CuAg3Hg2Si2S8 (P1) (at 1.5 GPa) was studied in PET-MAD-S 1.6 (machine-learned potential), where its volume equals 21 Å3/atom. Mn3WO8 (P2) was studied in SevenNet-l3i5 (machine-learned potential) (remark: not the ground state), where its volume equals 11 Å3/atom. Within GGA-PBEsol, LiAgGa2Se4 (I-4) is found to have a volume of 24 Å3/atom. Within AM05, Pb4CdSe5 (I4/mmm) is found to have a volume of 28 Å3/atom. Within PET-MAD-S 1.6 (machine-learned potential), Ba5AuZn4 (P4/mmm) (uniaxial strain ε = +0.75% along [100]) is found to have a volume of 33 Å3/atom. Within r²SCAN, TiNbCo4 (F-43m) is found to have a volume of 13 Å3/atom. Hg2Cd4S3Se3 (P3m1) (at p = 2 GPa) was studied in HSE, where its volume equals 27 Å3/atom. Cs2PdS2 (Cmc21) was studied in PET-OMat-S (machine-learned potential), where its volume equals 31 Å3/atom. Experimentally, CoO2 (Cm) has a volume of 10.12 Å³/atom (diffraction). Within r2SCAN+D3(BJ), CoO2 (R-3m) is found to have a volume of 10 Å3/atom. ordered TaW0.8Mo0.2 (P4/mmm) was studied in HISS, where its volume equals 17 Å3/atom. W4Ir2PtAg (Pmm2) (-1% biaxial strain in the (001) plane) was studied in GGA-PBEsol, where its volume equals 15 Å3/atom. FeIr4Al3 (P4/mmm) was studied in r2SCAN+rVV10, where its volume equals 13 Å3/atom.